DFT results

Q: What does vdW-DF2 give for AuCdI3 [C2/m]?
A: The effective mass of electrons is 0.17 m0.

Q: What does r2SCAN meta-GGA give for CsBrI2 [R-3m]?
A: The effective mass of electrons is 0.77 m0.

Q: What does GFN1-xTB (tight binding) give for Cu$_2$ZnI$_3$Cl [Cm] (remark: doubtful)?
A: The effective mass of electrons is 0.30 m0.

Q: What does GAM give for BaSrCdF$_6$ [Imm2]?
A: The effective mass of electrons is 0.57 m0.

Q: What does rev-vdW-DF2 give for MgCd$_4$S$_5$ [R3m]?
A: The effective mass of electrons is 0.14 m0.

Task: estimate the DFT (PBEsol) result for SrPtO$_3$ [Imma] (remark: doubtful: the gap is so narrow that the bands may be inverted).
Answer: effective mass of electrons 2.16 m0

Q: What does TASK give for BeCdGe$_2$As$_4$ [I-4]?
A: The effective mass of electrons is 0.22 m0.

Q: What does r2SCAN meta-GGA give for Al3PAs2 [P3m1]?
A: The effective mass of electrons is 0.38 m0.

Task: estimate the HSEsol result for CuGaSeS [Cc].
Answer: effective mass of electrons 0.15 m0

Q: What does DFT (PBEsol) give for CsKLa$_2$O$_4$ [P-6m2]?
A: The effective mass of electrons is 0.64 m0.

Q: What does HSE06+D3(BJ) give for ZrSn$_2$S$_5$Se [P3m1]?
A: The effective mass of electrons is 0.51 m0.

Task: estimate the mBEEF result for RbCsAuBi [Ama2].
Answer: effective mass of electrons 0.24 m0

Task: estimate the TASK result for BeMgSn2Sb4 [I-42m] (remark: doubtful: the gap is so narrow that the bands may be inverted).
Answer: effective mass of electrons 0.12 m0

Task: estimate the rVV10 result for CaGeCl$_4$ [C2/m].
Answer: effective mass of electrons 0.68 m0

Q: What does DFT (PBEsol) give for SrGeF$_6$ [Fm-3m]?
A: The effective mass of electrons is 0.66 m0.

Q: What does optB88-vdW give for Ca$_2$SCl$_2$ [P-3m1]?
A: The effective mass of electrons is 0.67 m0.

Q: What does r²SCAN+D4 give for RbClF2 [R-3m]?
A: The effective mass of electrons is 1.48 m0.

Q: What does DFT (PBEsol) give for NaCa$_2$AsO [P4/mmm]?
A: The effective mass of electrons is 0.21 m0.

Task: estimate the r2SCAN meta-GGA result for AgBO2 [I-42d].
Answer: effective mass of electrons 0.48 m0

Task: estimate the r²SCAN+D3(BJ)-ATM result for CsRbHgGeSe$_4$ [I222].
Answer: effective mass of electrons 0.49 m0

Q: What does HSE06 hybrid DFT give for CuAu-ordered CuInS$_2$?
A: The effective mass of electrons is 0.15 m0.
In experiments on CuInS2 (I-42d), the electron mass is 0.16 m_e.

Q: What does WC give for SnHfO3 [R3m]?
A: The effective mass of electrons is 0.38 m0.

Q: What does optB88-vdW give for RbAg$_2$CuS$_2$ [I4/mmm] (remark: doubtful: the gap is so narrow that the bands may be inverted)?
A: The effective mass of electrons is 0.20 m0.

Task: estimate the r²SCAN+D3(BJ)-ATM+SOC result for Tl2MgSiS4 [I-42m].
Answer: effective mass of electrons 0.30 m0